With MACE-MPA-0 (machine-learned potential), we obtain for monoclinic magnesium metasilicate (No. 12) (remark: without LO-TO splitting) a highest phonon wavenumber at q = 0 (without LO–TO splitting) of 995 cm^-1. Experimentally, MgSiO3 (R-3) has a highest zone-centre phonon of 802 cm⁻¹ (powder, 293 K, Raman spectroscopy).